Compound, Space group, Case, lab value, Theory, Remark, Calculated band gap [eV]
monoclinic ZrGeSiO6, P2, -, -, hybrid DFT (HSE06), -, 6.33
MgCdZn2O4, Pm, -, -, DFT-PBEsol, -, 0.73
monoclinic ordered Sb2S0.5Te2.5, Pm, -, -, PBE0, -, 0.91
cubic AlSr2SbO6, Fm-3m, -, -, DFT (LDA), -, 1.77
GeO2, P6422, -, "GeO2 (rutile, P42/mnm): band gap = 4.68 eV (10 K, optical absorption)", HSE06@PBE, -, 5.19
Ga3Al5Te4Se4, -, "nanosheet, ε_biax = -0.8% in plane", -, HSE06@PBE, -, 1.84
tetragonal ordered In0.5Ga0.5Te, I4cm, -, -, rev-vdW-DF2, -, 0.00
monoclinic strontium carbide, -, -2% [001] uniaxial strain, -, PBE0@PBE, -, 4.24
rhombohedral TaLaBa2O6, R-3, -, -, HSE06@PBE, -, 5.35
cubic lead hafnate, -, initialized in Pm-3m symmetry, "PbHfO3 (perovskite, Pbam): band gap = 3.4 eV (optical measurement)", DFT (r2SCAN), -, 2.93
trigonal Sn2Hg4S5Te, P3m1, at p = 0.5 GPa, -, DFT (r2SCAN), -, 0.00
Janus SnSSe, -, -0.5% (0001) biaxial strain, "SnSSe (alloy, P-3m1): band gap = 1.59 eV (nanostructure, diffuse reflectance)", GW (G₀W₀@PBE), -, 1.33
InGaN2, P3m1, -, "In0.5Ga0.5N (alloy, wurtzite, P63mc): band gap = 1.75 eV (film, 295 K, optical absorption)", DFT (r2SCAN), -, 0.45
Ge2SbAsTe5, P3m1, -0.8% biaxial strain in the (0001) plane, -, HSE06@PBE, "doubtful: the step to a band edge, which was taken from another method's bands, may not hold here", 0.31
Li2AuGe, F-43m, at 4.5 GPa, -, DFT-PBE, -, 0.00
rhombohedral Ta2Li16N8O, R-3, -0.75% (0001) biaxial strain, -, DFT-PBE, -, 3.43
rutile-type silica, -, -, "optical gap = 8.75 eV (single crystal, 290 K, optical absorption threshold)", HSEsol, -, 7.08
orthorhombic ordered Ta1.5Nb0.5O5, Amm2, at p = 4.5 GPa, -, PBE0@PBE, -, 5.62
monoclinic indium monosulfide (InS), C2/m, +1% (001) biaxial strain, "unstrained InS (orthorhombic, Pnnm): band gap = 2.11 eV (single crystal, 10 K, optical absorption)", r²SCAN0, -, 2.12
tin disulfide (SnS2), -, "nanosheet, lattice fixed to that of WS2", -, hybrid DFT (HSE06), -, 0.00
trigonal ZrSi5C6, P3m1, -, -, DFT-PBEsol, -, 0.70
layered lithium cobalt oxide, -, -, -, DFT-PBE, doubtful, 1.02
Ru3IrO8, Cmmm, -, -, DFT-PBE, -, 0.00
monoclinic SnGe2Si3N8, Pm, at p = 15 GPa, -, HSE06@PBE, -, 4.04
monoclinic AlSc5N6, C2/m, -, -, DFT-PBEsol, doubtful: the gap is so narrow that the bands may be crossed or inverted, 0.03
SrBiO2Cl, Cmcm, on the lattice of SrBiO2Br, unstrained SrBiO2Cl (Cmcm): band gap = 3.5 eV (powder), hybrid DFT (HSE06), -, 4.50
lithium tetrabromoaluminate (LiAlBr4), -, nanosheet, -, hybrid DFT (HSE06), -, 4.37
anatase-type zirconia, -, -, ZrO2 (P21/c): band gap = 5.5 eV, DFT-PBE, -, 3.91
monoclinic Sn3TiS4Se4, Cm, +1.5% [100] uniaxial strain, -, SCAN, -, 0.34
SnBiSbTe4, -, "sheet, +2% biaxial strain in its plane", -, HSE06@PBE, -, 0.82
LiCa4GaAs4, Cm, -, -, HSE06@PBE, -, 0.80
monoclinic MnSe2O6, P21/c, -, -, r²SCANh, -, 2.73